- SrRu$_2$As$_2$ (space group I4/mmm): DFT-PBEsol (remark: without LO-TO splitting) highest zone-center phonon 280 cm⁻¹
- TiV$_4$W (space group F$\bar{4}$3m), +2% biaxial strain in the (001) plane, other dimensions held: DFT-PBEsol (remark: without LO-TO splitting) highest zone-center phonon 372 cm⁻¹
- K$_2$HSBr (space group P2$_1$/m): DFT-PBEsol (remark: without LO-TO splitting) highest zone-center phonon 2562 cm⁻¹
- ZrPtCuAl (space group F$\bar{4}$3m): SOGGA11 (remark: without LO-TO splitting) highest zone-center phonon 238 cm⁻¹
- NbPtCu2 (space group P4/mmm): DFT-HSE06 (remark: without LO-TO splitting) highest zone-center phonon 217 cm⁻¹
- Pt$_3$Au$_2$Cu (space group P$\bar{3}$m1), -1.5% uniaxial strain along [1-100], other dimensions held: SevenNet-l3i5 (machine-learned potential) (remark: without LO-TO splitting) highest zone-center phonon 230 cm⁻¹
- Cs2RbKF4 (space group P2/m): PET-MAD-S 1.6+D3(BJ) (machine-learned potential) (remark: without LO-TO splitting) highest zone-center phonon 251 cm⁻¹
- Ti5Rh (space group P4/mmm): PET-OMAD-S (machine-learned potential) (remark: without LO-TO splitting) highest zone-center phonon 285 cm⁻¹
- alpha-MgCl$_2$ (space group R$\bar{3}$m): DFT (LDA) (remark: without LO-TO splitting) highest zone-center phonon 359 cm⁻¹
- SrInCuS$_3$ (space group Cmcm): PET-OMAD-S (machine-learned potential) (remark: without LO-TO splitting) highest zone-center phonon 274 cm⁻¹
- ScY$_2$N$_3$ (space group Immm): DFT-PBEsol (remark: without LO-TO splitting) highest zone-center phonon 530 cm⁻¹
- Cu2In2S3Te (space group C2), +3.6% shear strain between [100] and [010]: DFT-r2SCAN (remark: without LO-TO splitting) highest zone-center phonon 305 cm⁻¹
- Ga$_2$Te$_3$ (space group Imm2): DFT-PBEsol (remark: without LO-TO splitting) highest zone-center phonon 224 cm⁻¹
- antiperovskite Ca3SnO (space group Pm-3m): DFT-HSE06 (remark: without LO-TO splitting) highest zone-center phonon 290 cm⁻¹
- Rh$_3$In (space group Pm$\bar{3}$m), on the lattice of Pt3In: DFT-HSE06 (remark: without LO-TO splitting) highest zone-center phonon 185 cm⁻¹
- CdHfAs$_2$ (space group R$\bar{3}$m): SevenNet-l3i5 (machine-learned potential) (remark: without LO-TO splitting) highest zone-center phonon 189 cm⁻¹
- BaPdZn$_2$ (space group R$\bar{3}$m), +1.2% biaxial strain in the (0001) plane: DFT-r2SCAN (remark: without LO-TO splitting) highest zone-center phonon 164 cm⁻¹
- BeCu$_2$SnTe$_4$ (space group I$\bar{4}$): DFT-r2SCAN (remark: without LO-TO splitting) highest zone-center phonon 420 cm⁻¹
- CaMg$_5$Se$_6$ (space group C2/m): SevenNet-l3i5+D3(BJ) (machine-learned potential) (remark: without LO-TO splitting) highest zone-center phonon 292 cm⁻¹
- Sn2PtSe6 (space group P-3m1): r2SCAN+rVV10 (remark: without LO-TO splitting) highest zone-center phonon 263 cm⁻¹
- BaBSe$_3$ (space group P1): DFT-PBEsol (remark: without LO-TO splitting) highest zone-center phonon 812 cm⁻¹
- Pd$_3$TeS$_2$Se$_3$ (space group P3m1): r2SCAN+D3(BJ) (remark: without LO-TO splitting) highest zone-center phonon 294 cm⁻¹
- SrSi2-type BaSi$_2$, +1% biaxial strain in the (111) plane: MACE-MPA-0 (machine-learned potential) (remark: without LO-TO splitting) highest zone-center phonon 298 cm⁻¹; vs expt.: BaSi2 (orthorhombic, Pnma): highest zone-centre phonon 486 cm⁻¹ (film, Raman microscopy)
- YScO$_4$ (space group Cm), -1% biaxial strain in the (010) plane: DFT-PBEsol (remark: without LO-TO splitting) highest zone-center phonon 899 cm⁻¹
- HfTaNb2N4 (space group P4mm): DFT-PBEsol (remark: without LO-TO splitting) highest zone-center phonon 589 cm⁻¹
- TaMo$_5$ (space group P2/m), +1% uniaxial strain along [100]: EAM (force field) (remark: without LO-TO splitting) highest zone-center phonon 274 cm⁻¹
- CaZnAgIn (space group F$\bar{4}$3m): DFT-HSE06 (remark: without LO-TO splitting) highest zone-center phonon 202 cm⁻¹
- BaYCuSe$_3$ (space group Cmcm), -3% biaxial strain in the (001) plane, other dimensions held: DFT-r2SCAN (remark: without LO-TO splitting) highest zone-center phonon 216 cm⁻¹
- Ir$_2$Ni (space group P$\bar{3}$m1), -1% uniaxial strain along [11-20]: DFT-HSE06 (remark: without LO-TO splitting) highest zone-center phonon 262 cm⁻¹
- K2AgOBr (space group P4/mmm), using the K2NaOBr cell parameters: GAM (remark: without LO-TO splitting) highest zone-center phonon 321 cm⁻¹
- RbHgAlF6 (space group P312): N12 (remark: without LO-TO splitting) highest zone-center phonon 556 cm⁻¹
- TeSe$_2$ (space group R$\bar{3}$m), +1.5% uniaxial strain along [1-100]: r2SCAN+D3(BJ) (remark: without LO-TO splitting) highest zone-center phonon 217 cm⁻¹